We ran DFT-PBEsol on a (001) slab of pyrite-type CdSe$_2$ in Pa-3 (film thickness 13.5 Å) and found that its ionization energy is 5.0 eV. When a nanosheet of monoclinic TiHfS$_4$ in P2/m (2-layer slab) is calculated with optB88-vdW, the ionization energy is 6.4 eV. We ran DFT-PBE on a (0001) slab of 4H-germanium (13.4 Å film with H-terminated surfaces) and found that its ionization energy is 4.4 eV. When a (10-10) slab of hexagonal SnGe in P6$_3$mc (7.5 Å film with H-terminated surfaces) is calculated with DFT (r2SCAN), the ionization energy is 4.6 eV. When the (11-20) surface of Cd2ZnSeTe2 in P3m1 (6.6 Å film) is calculated with HSE06@PBE, the ionization energy is 5.8 eV. When a sheet of HfZrS4 in C2/m (2 layers) is calculated with rev-vdW-DF2, the ionization energy is 6.6 eV. We ran vdW-DF-cx on the (11-20) surface of PbSnSSe in R3m (4.2 Å film) and found that its ionization energy is 4.8 eV. When a nanosheet of hexagonal boron nitride in P-6m2 (4-layer slab) is calculated with DFT (LDA) (remark: doubtful), the ionization energy is 6.1 eV. When a (100) slab of orthorhombic In$_3$As$_2$Sb in Imm2 (film thickness 8.9 Å) is calculated with DFT-PBEsol, the ionization energy is 4.8 eV. We ran PBE+D3(BJ) on a nanosheet of monoclinic Ga$_2$AlIn$_3$S$_3$Se$_3$ in Cm (1L) (remark: doubtful) and found that its ionization energy is 5.6 eV. We ran revPBE on a (010) slab of orthorhombic Na$_3$PN$_2$O$_6$ in Imm2 (film thickness 10.5 Å) and found that its ionization energy is 5.0 eV. We ran DFT-PBEsol on a (001) slab of monoclinic Al$_4$GeO$_8$ in C2/m (film thickness 7.6 Å) and found that its ionization energy is 6.7 eV. When the (010) surface of Ta2O5 in Cmmm (19.7 Å film) is calculated with DFT-PBE, the ionization energy is 5.6 eV. We ran PBE+D3 on a (100) slab of orthorhombic Al$_3$P$_2$As in Imm2 (film thickness 3.9 Å) and found that its ionization energy is 5.9 eV. As measured, WS2 (R3m) has an ionisation energy of 5.74 eV (film, 1 layer). We ran HSE06@PBE on a nanosheet of hexagonal tungsten(IV) sulfide in P6$_3$/mmc (4-layer slab) and found that its ionization energy is 5.3 eV. When a (110) slab of orthorhombic Sn$_2$Ni$_2$TiHf in Pmn2$_1$ (film thickness 3.8 Å) is calculated with DFT-PBE, the ionization energy is 4.3 eV.